Simulation summary

ZnMn5Ir2 (space group Amm2), at the lattice parameters of MgMn5Ir2 / PBE (remark: doubtful) / net spin moment: 0.9 μ_B/atom
Ta4MoWCo2 (space group P4/mmm), +2.25% biaxial strain in the (110) plane / PBE / net spin moment: 0.3 μ_B/atom
Mn2TiMoO7 (space group Cm) / PBEsol / net spin moment: 0.9 μ_B/atom
RbK2Ni2F7 (space group I4/mmm) / PBE+U / net spin moment: 0.0 μ_B/atom
La2MnFeO6 (space group R-3), +2% uniaxial strain along [0001] / LDA (remark: not the ground state) / net spin moment: 0.1 μ_B/atom
FeCo7 (space group P4/mmm) / LDA / net spin moment: 1.7 μ_B/atom
Heusler FeCo2Ge / r2SCAN / net spin moment: 1.5 μ_B/atom; vs experiment: net moment 1.44 μB/atom
Ru2Co (space group Fmmm) / PBEsol / net spin moment: 0.9 μ_B/atom
MnSiSb2 (space group P3m1) / PBE / net spin moment: 0.8 μ_B/atom
Mn5Ga3Pb2 (space group Cmcm) / PBE / net spin moment: 1.4 μ_B/atom
CoBC (space group P-6m2) / r2SCAN / net spin moment: 0.6 μ_B/atom
LiNiSiO4 (space group Imma) / r2SCAN / net spin moment: 0.1 μ_B/atom
MnFePd6 (space group P4/mmm), on the lattice of MnFeNi6 / LDA / net spin moment: 1.0 μ_B/atom
Fe (space group Im-3m) / LDA / net spin moment: 2.0 μ_B/atom; vs experiment: saturation moment per atom 2.22 μB (bulk)
LaFeTe3 (space group Pm-3m) / AM05 / net spin moment: 0.6 μ_B/atom
ReAg2Cl6 (space group R-3) / PBE / net spin moment: 0.3 μ_B/atom